{"formula": "epsilon-Ti2N", "xc": "r²SCAN", "average volume per atom [Å^3/atom]": 12.3, "experimental value": "volume 12.37 Å³/atom (diffraction)"}
{"formula": "Zn3Cd2Te5", "sg": "R3m", "xc": "PET-OMAD-S (machine-learned potential)", "VRH shear modulus G [GPa]": 18.35, "Hill Young's modulus EH [GPa]": 48.31, "elastic constant C11 [GPa]": 68.52, "elastic constant C12 [GPa]": 33.14, "elastic constant C13 [GPa]": 27.07, "elastic constant C33 [GPa]": 84.13}
{"formula": "NbFeNiIn", "sg": "Imm2", "xc": "PBEsol+DMFT", "largest local d moment surviving at long times in the paramagnet [μ_B]": 1.391, "max. d-shell μ_inst [μ_B]": 2.076}
{"formula": "Ba2RuZnO6", "sg": "Fm-3m", "xc": "GGA-PBEsol", "remark": "not the ground state", "net spin moment [Bohr magnetons per atom]": 0.20}
{"formula": "Be4Na4AsP3", "sg": "I4mm", "case": "at 6 GPa", "xc": "GGA-PBEsol", "total (electronic + ionic) dielectric constant": 11.4}
{"formula": "Ti4CN2O", "sg": "P2/m", "xc": "MACE-MPA-0 (machine-learned potential)", "compression modulus [GPa]": 241}
{"formula": "Ca2PbCl6", "sg": "C2/m", "case": "on the lattice of Ca2PbBr6", "xc": "rVV10", "remark": "without LO-TO splitting", "highest Γ-point phonon frequency [cm-1]": 243}
{"formula": "Cd2La", "sg": "P6/mmm", "xc": "HSE", "remark": "doubtful: it includes the strain energy of another functional's geometry", "E_f [eV/atom]": -0.40}
{"formula": "CdLiSeCl", "sg": "R3m", "xc": "GGA-PBEsol", "average volume per atom [Å^3/atom]": 25.4}
{"formula": "Pd2TiSb", "sg": "P4/mmm", "xc": "HSE", "elastic constant C13 [GPa]": 111.4, "elastic constant C33 [GPa]": 259.2, "elastic constant C44 [GPa]": 41.59, "Poisson's ratio (Voigt–Reuss–Hill average)": 0.349, "polycrystalline P-wave velocity [km s⁻¹]": 4.891, "shear sound speed (polycrystalline) [km s⁻¹]": 2.358}
{"formula": "Al2Mg6Sr", "sg": "P4/mmm", "xc": "r²SCAN", "crystallographic density Dx [g/cm3]": 2.185, "nearest-neighbor distance averaged over all atoms [angstrom]": 2.934, "cell length a [angstrom]": 4.603, "c [angstrom]": 10.31, "⟨dNN⟩ (Sr site, 16-fold coordination) [angstrom]": 3.630}
{"formula": "In2CuAgAu2", "sg": "P-4m2", "xc": "GGA-PBEsol", "E_f [eV/atom]": -0.01}
{"formula": "Rh2Zr", "sg": "P63/mmc", "xc": "GGA-PBEsol", "density of states within about 0.2 eV of the Fermi energy [states/eV per atom]": 0.538, "VRH shear modulus G [GPa]": 62.19, "Hill Young's modulus EH [GPa]": 169.8, "elastic constant C11 [GPa]": 325.9, "elastic constant C12 [GPa]": 193.7, "elastic constant C13 [GPa]": 120.2}
{"formula": "Al3BP4", "sg": "R3m", "case": "on the lattice of Al3BAs4", "xc": "r²SCAN", "calculated Eg^dir [eV]": 1.097}
{"formula": "Ta2SiP3", "sg": "P-4m2", "xc": "WC", "density of states within about 0.2 eV of the Fermi energy [states/eV per atom]": 0.258}
{"formula": "LiCdGaTe3", "sg": "Cm", "xc": "TPSSh", "calculated Eg^dir [eV]": 1.570}